DFT results

| Formula | Space group | Case | lab value | Functional | Remark | Ionization potential [eV] |
|---|---|---|---|---|---|---|
| WMo<sub>2</sub>S<sub>3</sub>Se<sub>3</sub> | Cm | free-standing 2D crystal, 2 layers | - | PBE+D3(BJ) | doubtful | 4.87 |
| Bi<sub>2</sub>O<sub>2</sub>Se(101) slab | I4/mmm | 11.1 Å film | Bi2O2Se (I4/mmm): ionisation energy = 5.1 eV (n-type, valence band level) | PBE+D3(BJ) | - | 4.51 |
| chalcopyrite ZnGeP<sub>2</sub>(110) slab | I-42d | 7.7 Å film | - | DFT (LDA) | - | 5.33 |
| beta-Sn3N4 | P63/m | (0001) surface, 3.5 Å film | Sn3N4 (Fd-3m): ionisation energy = 5.9 eV (film) | PBE+D3 | - | 6.05 |